Calculated properties

Within SCAN, La₂MnSiO₆ [P4/mmm] is found to have a DOS within ~0.2 eV of EF of 0.257 states/eV per atom, a spin polarization near the Fermi level of -58.76 % and a largest atomic spin magnetic moment of 3.399 Bohr magnetons.

Within r²SCAN, Mg₂CdZnO₄ [Pm] is found to have a length of lattice vector a of 5.326 Å, a lattice parameter b of 3.319 Å, a lattice constant c of 5.836 Å, a density of 4.675 g/cm³, a nearest-neighbor distance averaged over all atoms of 1.994 Å and a conventional unit-cell parameter β of 90.41 deg.

Within LDA, TiNbMo₂ [C2/m] (shear strain of +1.5% between the [001] and [010] directions) is found to have a DOS within ~0.2 eV of EF of 1.061 states/eV per atom, a mean Fermi speed of 4.790 10⁵ m/s, an E(ε) − E(0) of 0.891 meV atom⁻¹ and a stress in shear of 1.214 GPa.

Ni₂ZnO₄ [I4₁/a] was studied in PBEsol, where its calculated band gap Eg equals 0.00 eV.

Within EAM (force field), Mo₄Ag [Fmmm] is found to have a mean atomic volume of 16.1 Å³/atom.

BaSnS₂ [R3̄m] was studied in PBEsol, where its polycrystalline shear modulus in the Voigt-Reuss-Hill approximation equals 26.14 GPa, its Hill-averaged Young's modulus equals 67.33 GPa, its elastic stiffness constant C11 equals 83.33 GPa, its elastic stiffness constant C12 equals 29.15 GPa and its elastic stiffness constant C13 equals 43.47 GPa.

Ge₄SSe₂Te [Pm] was studied in PBEsol, where its electron band mass equals 0.25 m0.

RuCo₃Si₄ [R3] ((101̄0) in-plane biaxial strain of +3%) was studied in MACE-MPA-0 (machine-learned potential), where its E(ε) − E(0) equals 25.11 meV atom⁻¹ and its average of the two in-plane principal stresses (tension taken as positive) equals 11.02 GPa.

Within PBE, 2H-SiC ((0001) in-plane biaxial strain of +1%) is found to have an E(ε) − E(0) of 3.577 meV atom⁻¹ and an average of the two in-plane principal stresses (tension taken as positive) of 5.606 GPa.

Within LDA, L11 PdPt is found to have a DOS within ~0.2 eV of EF of 1.833 states/eV per atom and a mean Fermi speed of 3.527 10⁵ m/s.

Within r²SCAN, ordered Zr₀.₅Ti₀.₅C [R3̄m] is found to have a mean atomic volume of 11.6 Å³/atom.

FeIrP [Amm2] was studied in PBE, where its largest atomic spin magnetic moment equals 2.353 Bohr magnetons.

Within r²SCAN, a 2D sheet of CaH₂O₂ (isotropic in-plane strain of +1.5%) is found to have an ionisation energy of 5.23 eV.

Within r²SCAN, Sc3Al2N5 [I4/mmm] (remark: without LO-TO splitting) is found to have a highest optical phonon frequency at Γ of 818 cm^-1.

Within PBEsol, Sc₃InAl₃N₇ [I4mm] is found to have a frequency of the lowest Γ-point optical mode (negative values denote imaginary frequencies) of 75.50 cm^-1.

Within PBEsol, a 2D sheet of Ti₃SnSe₈ (isotropic in-plane strain of -1%) is found to have a nearest-neighbor distance averaged over all atoms of 2.556 Å, a thickness between the outermost atoms of 3.158 Å, a d_min(Ti–first shell) of 2.545 Å and a first-shell Ti bond distance (max.) of 2.546 Å.

Within LDA, CoFePt₂Ni₄ [Pmmm] ((001) in-plane biaxial strain of +0.8%) is found to have a first-shell Co bond distance (max.) of 2.554 Å and a (001) out-of-plane strain of -0.938 %.

Within PBE+D3(BJ), InGa₃SeS₃ [P3m1] (-3% [0001] uniaxial strain, lateral dimensions fixed) (remark: doubtful) is found to have a ⟨ε∞⟩ of 7.397.

ordered Cd₀.₈Zn₀.₂O [I4/mmm] was studied in PBE (remark: without LO-TO splitting), where its highest optical phonon frequency at Γ equals 515 cm^-1.

Sc₂BN₃ [P3̄m1] was studied in r²SCAN, where its frequency of the lowest Γ-point optical mode (negative values denote imaginary frequencies) equals -536.5 cm^-1.

Within PBE, Ni2CuSn [P3m1] (-4.5% biaxial strain in the (0001) plane) is found to have a (0001) out-of-plane strain of 4.793 %.

Within PBE+D3(BJ), Zn4S3Se [P3m1] (remark: doubtful: it includes the strain energy of another functional's geometry) is found to have a ΔEf of -0.80 eV atom⁻¹.

Co₅PtNi₄ [P3m1] was studied in PBE, where its net magnetic moment μ equals 1.15 μB/atom.

Within PBEsol, NdCoAl₄ [Pmma] is found to have a DOS within ~0.4 eV of EF of 1.127 states/eV per atom, a spin polarization near the Fermi level of 79.51 % and a largest atomic spin magnetic moment of 3.029 Bohr magnetons.

Within PET-OMat-S (machine-learned potential), NbRe [Cmmm] is found to have a mean atomic volume of 16.5 Å³/atom.

AgO₄I [I4̄2m] was studied in revPBE+D3(BJ), where its frequency of the lowest Γ-point optical mode (negative values denote imaginary frequencies) equals 72.11 cm^-1.

InGaAl₂Se₆ [R3] was studied in PBEsol, where its ΔEf equals -0.61 eV atom⁻¹.

Within MACE-MPA-0 (machine-learned potential), BaPtCd [P6̄m2] is found to have a mean atomic volume of 29.5 Å³/atom.

Zr₂FeAu₃ [R3̄m] was studied in optB88-vdW (remark: doubtful), where its DOS within ~0.2 eV of EF equals 1.117 states/eV per atom.

BaSnN₂C₂S₂Cl₂ [Pm] ((001) in-plane biaxial strain of +0.8%) was studied in HSE06@PBE (remark: doubtful: the step to a band edge, which was taken from another method's bands, may not hold here), where its calculated band gap Eg equals 3.42 eV.

MgCoF₄ [Cmmm] was studied in LAK, where its net magnetic moment μ equals 0.50 μB/atom.

half-Heusler ZrPdSn ((111) in-plane biaxial strain of -1.5%) was studied in MACE-MPA-0 (machine-learned potential), where its mean atomic volume equals 21.4 Å³/atom. Measurements on unstrained ZrPdSn (F-43m) find a volume of 21.05 Å³/atom (diffraction).